Computed values

Ac2H4S (space group R-3m) | DFT-LDA | volume 15.7 Å³ per atom
AgCdCuS3SeSn (space group P1), (010) biaxial strain, ε = +3% | HISS | volume 24.1 Å³ per atom
half-Heusler NiSbV, under 2.5 GPa | MS-PBEl | volume 16.5 Å³ per atom
ordered Zr0.5Ti0.5AgCuIn (space group P-4m2) | GGA-PBEsol | volume 16.8 Å³ per atom
L12 MnNi3 (space group Pm-3m) | r²SCAN | volume 11.2 Å³ per atom [experiment: volume = 11.60 Å³/atom (diffraction)]
CsRbAu2Cl2F4 (space group Cm) | PET-MAD-S 1.6 (machine-learned potential) | volume 25.4 Å³ per atom
CaInOY2 (space group P4/mmm) | HSE | volume 22.0 Å³ per atom
wurtzite CdS (space group P63mc), +2% uniaxial strain along [0001] | MACE-MPA-0 (machine-learned potential) | volume 26.5 Å³ per atom [experiment: unstrained CdS (P63mc): volume = 25.12 Å³/atom (diffraction)]